LaRh2SiP (I4mm) | DFT-PBEsol | volume per atom 16.7 Å^3/atom
CsBC2F8 (P21/m) | DFT (r2SCAN) | volume per atom 14.7 Å^3/atom [experiment: volume = 15.45 Å³/atom (diffraction)]
orthorhombic LaHI₂ (Cmcm, no. 63) | rVV10 | volume per atom 30.2 Å^3/atom
orthorhombic TaPd₂Au (Fmmm, no. 69) | SevenNet-0 (machine-learned potential) | volume per atom 16.3 Å^3/atom
ZnGaNS (Pmc21) | DFT (r2SCAN) | volume per atom 15.1 Å^3/atom
orthorhombic MgCd₂S₃ (Cmc2₁, no. 36) | PET-OMAD-S+D3(BJ) (machine-learned potential) | volume per atom 23.3 Å^3/atom
rhombohedral Sc₅C (R3̄m, no. 166) | DFT (r2SCAN) | volume per atom 21.6 Å^3/atom
WPt4 (I4/m) | DFT-PBEsol | volume per atom 15.0 Å^3/atom
orthorhombic YRhZn₂Cd₂ (Imm2, no. 44) | DFT (LDA) | volume per atom 16.8 Å^3/atom
monoclinic Zn₂SbPI₂ (Pm, no. 6) | PBEsol+D3 | volume per atom 29.3 Å^3/atom
spinel CdAl₂O₄ | hybrid DFT (HSE06) | volume per atom 10.5 Å^3/atom
B2 PtAl (Pm-3m) | MEAM (force field) | volume per atom 14.0 Å^3/atom
tetragonal HfZrTi₂Mn₂Ru₂ (P4̄m2, no. 115) | DFT (r2SCAN) (remark: doubtful) | volume per atom 15.4 Å^3/atom
corundum-type Ti₂O₃ | DFT (r2SCAN) | volume per atom 10.3 Å^3/atom [experiment: volume = 10.44 Å³/atom (diffraction)]
trigonal Fe₂CoNi₃ (P3̄m1, no. 164) | MACE-MPA-0 (machine-learned potential) | volume per atom 11.3 Å^3/atom
hexagonal Ti₃Pd₃Ge₂Si (P6̄2m, no. 189) | DFT-PBEsol | volume per atom 14.9 Å^3/atom